{"formula": "orthorhombic MnLi2S2", "sg": "Fdd2", "xc": "a study of an altermagnet's splitting in HSE06 (with r²SCAN's k-mesh correction)", "remark": "from a coarse k-mesh", "average altermagnetic spin splitting (HSE06) [eV]": 0.040}
{"formula": "Al2O3", "sg": "Fdd2", "lab value": "Al2O3 (corundum (alpha), R-3c): optical gap 8.8 eV (300 K, optical spectroscopy)", "xc": "r²SCAN+D4", "calculated minimum direct energy gap [eV]": 4.15}
{"formula": "orthorhombic InLi2RbBr4", "sg": "Amm2", "xc": "r²SCAN+rVV10", "formation energy [eV atom⁻¹]": -1.52}
{"formula": "monoclinic ZnP2O6", "sg": "C2", "lab value": "ZnP2O6 (amorphous): density 2.88 g/cm³ (melt-quenched glass)", "xc": "r2SCAN", "calculated density [g/cm^3]": 3.21, "formation energy ΔEcp relative to the most competing phases [meV atom⁻¹]": 16, "cohesion energy [eV atom⁻¹]": 5.01}
{"formula": "cubic PdNb6Sb", "sg": "Pm-3", "xc": "r2SCAN", "calculated energy gap [eV]": 0.00}
{"formula": "monoclinic CuSi2P3", "sg": "Cc", "xc": "r2SCAN", "volume per atom [Å³/atom]": 17.8}
{"formula": "orthorhombic Cr5CsSe8", "sg": "Immm", "xc": "r2SCAN", "calculated minimum direct energy gap [eV]": 0.98}
{"formula": "Ca2PbO4", "sg": "Pbam", "xc": "r2SCAN", "formation energy [eV atom⁻¹]": -2.36}